{"compound": "Rh2Pd13", "space_group": "P-1", "method": "DFT (r2SCAN)", "cell volume per atom [Å3/atom]": 14.9}
{"compound": "tetragonal TlKTe₂", "space_group": "I4/mcm", "method": "vdW-DF-cx", "cell volume per atom [Å3/atom]": 34.2}
{"compound": "orthorhombic Pd₂CaSb", "space_group": "Pnma", "method": "PET-OMat-S (machine-learned potential)", "cell volume per atom [Å3/atom]": 21.5}
{"compound": "monoclinic BaO₆Br₂", "space_group": "C2/c", "method": "r2SCAN+rVV10", "cell volume per atom [Å3/atom]": 17.2, "experiment": "volume 17.99 Å³/atom (diffraction)"}
{"compound": "trigonal Cd₃MgSeTe₃", "space_group": "P3m1", "method": "DFT (r2SCAN)", "cell volume per atom [Å3/atom]": 33.3}
{"compound": "Ta2NbTe4", "space_group": "Pm", "method": "PET-OMat-S (machine-learned potential)", "cell volume per atom [Å3/atom]": 26.5}
{"compound": "monoclinic Ga₄In₂Te₃S₃", "space_group": "Cm", "method": "DFT-LDA", "cell volume per atom [Å3/atom]": 25.6}
{"compound": "tetragonal InNa₄Br₅", "space_group": "I4/m", "method": "r2SCAN+rVV10", "cell volume per atom [Å3/atom]": 28.0}
{"compound": "tetragonal Ag₂NaAsO₄", "space_group": "I4̄2m", "method": "r2SCAN+D3(BJ)-ATM", "cell volume per atom [Å3/atom]": 14.9}
{"compound": "monoclinic BiAlSe", "space_group": "P2₁/m", "method": "rVV10", "cell volume per atom [Å3/atom]": 30.6}
{"compound": "hexagonal Al₃IrTa₂", "space_group": "P6₃/mmc", "method": "DFT (r2SCAN)", "cell volume per atom [Å3/atom]": 15.2}
{"compound": "orthorhombic AlZrHf₅As₂", "space_group": "Amm2", "method": "hybrid DFT (HSE06)", "cell volume per atom [Å3/atom]": 19.7}